Computed values

crystal	space group	functional	remark	result	lab value
beta-manganese sulfide	#216	r2SCAN	without LO-TO splitting	top optical phonon 286 cm⁻¹	MnS (rock salt, Fm-3m): highest zone-centre phonon = 185 cm⁻¹ (infrared reflectance)
γ-cesium lead iodide	-	r2SCANh	-	energy of formation -1.2 eV per atom	formation enthalpy = -538.9 kJ/mol (solution calorimetry in DMSO)
2-MnP4	P-1	PBE0	-	volume 14 Å³ per atom	volume = 14.61 Å³/atom (diffraction)
uranium monoxide (UO)	#225	vdW-DF-cx	-	net moment 0.9 μB per atom	-
BiTeI	P3m1	PBE0	-	calculated band gap 2.4 eV	optical gap = 0.39 eV (295 K, absorption)
rock-salt cerium monosulfide	-	B3LYP	-	energy of formation -2.3 eV per atom	formation enthalpy = -456.5 kJ/mol (cubic, 298 K)
niobium tin carbide MAX phase	-	r2SCAN+D4	-	lattice constant a 3.256 Å; lattice constant c 13.762 Å	a = 3.2, c = 13.8 Å
copper diphosphide (CuP$_{2}$)	#14	r2SCAN-L	-	energy of formation -0.1 eV per atom	formation enthalpy = -121 kJ/mol, or -0.418 eV/atom (298 K)